Computed values

## Y5CuGa4 (space group P4/mmm, tetragonal)
HSE06 results
DOS near EF (about ±0.2 eV): 0.481 states/eV per atom

## L10 NiPt (space group P4/mmm, tetragonal)
PBEsol results
length of lattice vector a: 2.683 Å
c lattice constant: 3.569 Å

## TiTa2NbCo8 (space group Pmm2, orthorhombic)
TM results
DOS near EF (about ±0.4 eV): 1.462 states/eV per atom
spin polarisation in the vicinity of the Fermi level: -20.07 %
highest spin moment of any atom: 0.613 μ_B

## Heusler Co2MnGa (space group Fm-3m), Cd substituting for Mn, 1 in 8
SevenNet-l3i5 (machine-learned potential) results
ΔE_sub: 2.03 eV

## HfZr2Se2Te4 (space group P1, triclinic), substitutional As impurity at the Te site (As_Te) (site 1 of 4), on 1 of 16 sublattice sites
r2SCAN+D3(BJ) results
length of lattice vector a: 3.901 Å
b: 6.576 Å
c lattice constant: 10.30 Å
average distance from the dopant site to its 3 nearest neighbors: 2.614 Å
ΔV/V (per-atom volumes): -1.562 %

## Pt8Ag3PdGe4 (space group Cm, monoclinic)
PET-OMAD-S (machine-learned potential) results
E_form: -0.24 eV atom⁻¹

## Ti3Al2 (space group R-3m, rhombohedral), substitutional Ta impurity at the Ti site (Ta_Ti) (next to 6 Al and 8 Ti), on 1 of 21 sublattice sites
r2SCAN+rVV10 results
DOS near EF (about ±0.4 eV): 0.632 states/eV per atom
spin polarisation in the vicinity of the Fermi level: -10.36 %
total magnetization of the cell: 9.753 μ_B
highest spin moment of any atom: 0.808 μ_B

## Y3Co2 (space group P-3m1, trigonal)
MS-B86bl results
DOS near EF (about ±0.2 eV): 0.638 states/eV per atom

## AgInGa4Te8 (space group C2), As substituting for Te (site 1 of 4), 6.25% As
HSE06 results
remark: doubtful: the k-mesh, or the interpolation on it, may be too coarse
calculated largest energy gap near the Fermi level: 0.916 eV

## MnCuPt8Pd6 (space group Cmmm, orthorhombic)
PBEsol results
E_form: -0.11 eV atom⁻¹

## platinum digermanide, (110) slab, around 11 angstroms thick, outermost platinum swapped out for nickel
rev-vdW-DF2 results
DOS near EF (about ±0.2 eV): 0.368 states/eV per atom

## MnI2O6 (space group P21, monoclinic)
LDA results
remark: not the ground state
highest spin moment of any atom: 4.377 μ_B
observed: ordered moment = 4.26 μB (for Mn, 1.6 K, neutron powder diffraction)

## Sc2WBiO8 (space group Cmmm, orthorhombic), (010) surface plane, slab thickness = 10.3 Å
WC results
E_vac − EF: 6.09 eV

## SnZnS2 (space group P63mc), sheet, 1 layer
rVV10 results
cleavage energy: 0.73 J m⁻²

## CaHgI2 (space group R-3m, rhombohedral), (11-20) surface plane, slab thickness = 6.6 Å
PBEsol results
surface energy: 0.23 J m⁻²

## Ag2AuGaF6 (space group C2/m), (010) surface, 4.3 Å film
r2SCAN results
surface energy: 0.38 J m⁻²